Benchmark for rock-salt LaSb (Fm-3m)

Volume
- lab: 34.35 Å³/atom (diffraction)
- calculated, r2SCAN+rVV10: 34.84 Å³/atom
- calculated, r2SCANh: 35.25 Å³/atom
- calculated, B3LYP: 36.53 Å³/atom
- calculated, DFT (PBEsol): 33.57 Å³/atom
- calculated, HSEsol: 33.9 Å³/atom
- calculated, MACE-MPA-0 (machine-learned potential): 35.35 Å³/atom
- calculated, r2SCAN-L: 34.95 Å³/atom
- calculated, hybrid DFT (HSE06): 34.85 Å³/atom
- calculated, vdW-DF-cx: 33.79 Å³/atom
- calculated, PBE0: 34.92 Å³/atom
- calculated, DFT (PBE): 35.08 Å³/atom
- calculated, r2SCAN+D3: 34.75 Å³/atom
- calculated, DFT (r2SCAN): 35.34 Å³/atom
- calculated, r2SCAN+D4: 35 Å³/atom

Debye temperature
- lab: 190 K (NaCl type, single crystal)
- lab: 211 K
- calculated, DFT-LDA: 235.6 K
- calculated, DFT (PBE): 220.3 K
- calculated, MACE-MPA-0 (machine-learned potential): 228 K
- calculated, DFT (r2SCAN): 233 K
- calculated, DFT (PBEsol): 225.4 K
- calculated, r2SCAN+D4: 234.8 K
- calculated, r2SCAN+rVV10: 236 K

Band gap
- lab: 0 eV (NaCl type, a metal, no gap)
- calculated, HSE06 with spin-orbit coupling: 0.00 eV
- calculated, LDA+SOC: 0.00 eV
- calculated, HSEsol: 0.00 eV
- calculated, hybrid DFT (HSE06): 0.00 eV
- calculated, DFT (r2SCAN): 0.00 eV
- calculated, RPBE: 0.00 eV
- calculated, DFT (PBEsol): 0.00 eV
- calculated, HSE06, on the r2SCAN+rVV10 structure: 0.00 eV
- calculated, revPBE+D3(BJ)-ATM: 0.00 eV
- calculated, DFT-LDA: 0.00 eV
- calculated, LDA (VWN): 0.00 eV
- calculated, PBEsol-1/2, on the r2SCAN+rVV10 structure: 0.68 eV
- calculated, mBJ: 0.14 eV
- calculated, HSE06, corrected for spin-orbit coupling: 0.00 eV